Formula & Space group & System & Functional & Remark & Highest-frequency Γ mode without LO–TO splitting [cm-1] & experiment \\
\hline
Ba3HfZr2O9 & P4/mmm & - & MACE-MPA-0 (machine-learned potential) & without LO-TO splitting & 735 & - \\
orthorhombic AlAs$_3$Ga$_2$ & Imm2, #44 & biaxial ε$_∥$ = -2%, (001) plane & DFT (PBEsol) & without LO-TO splitting & 369 & - \\
orthorhombic AsB$_2$InSb$_2$ & Imm2, #44 & - & DFT (PBEsol) & without LO-TO splitting & 593 & - \\
SnMoS2Se2 & P-6m2 & +2% biaxial strain in the (0001) plane & DFT-LDA & without LO-TO splitting & 350 & - \\
trigonal C$_2$Pb$_3$Si$_3$ & P3m1, #156 & - & PET-OMAD-S (machine-learned potential) & without LO-TO splitting & 554 & - \\
anti-NiAs-type NNb & - & uniaxial strain ε = +1% along [0001] & optB88-vdW & without LO-TO splitting & 663 & - \\
tetragonal ordered Cd$_{0.5}$Zn$_{0.5}$O & P-4m2, #115 & [110]–[001] shear strain: +4.5% & PET-OMAD-S (machine-learned potential) & without LO-TO splitting & 485 & - \\
Hf2MoSi6 & I4/mmm & - & MACE-MPA-0 (machine-learned potential) & without LO-TO splitting & 341 & - \\
tetradymite-type Sb$_2$SeTe$_2$ & R-3m, #166 & uniaxial strain ε = +2.25% along [11-20] & SevenNet-0+D3(BJ) (machine-learned potential) & without LO-TO splitting & 174 & unstrained Sb2SeTe2 (rhombohedral tetradymite-type, R-3m): highest zone-centre phonon 168 cm⁻¹ (300 K, polarised micro-Raman) \\
α-AlNaO$_2$ & R-3m, #166 & uniaxial strain ε = -0.5% along [1-100] & DFT (PBE) & without LO-TO splitting & 654 & - \\
tetragonal Co$_2$Cu & I4/mcm, #140 & - & EAM (force field) & without LO-TO splitting & 392 & - \\
monoclinic ordered GaP$_{0.25}$As$_{0.5}$Sb$_{0.25}$ & Cm, #8 & - & GFN1-xTB (tight binding) & without LO-TO splitting & 301 & - \\
hexagonal Pd$_2$Si & P6$_3$/mmc, #194 & - & PET-OMat-S (machine-learned potential) & without LO-TO splitting & 321 & - \\
beta-LiPb & Pm-3m, #221 & - & PET-OMat-S (machine-learned potential) & without LO-TO splitting & 241 & - \\
PbCdSe2 & R-3m & - & revPBE & without LO-TO splitting & 143 & - \\
orthorhombic AuNi$_5$Sn$_2$ & Amm2, #38 & - & PET-OMat-S (machine-learned potential) & without LO-TO splitting & 234 & - \\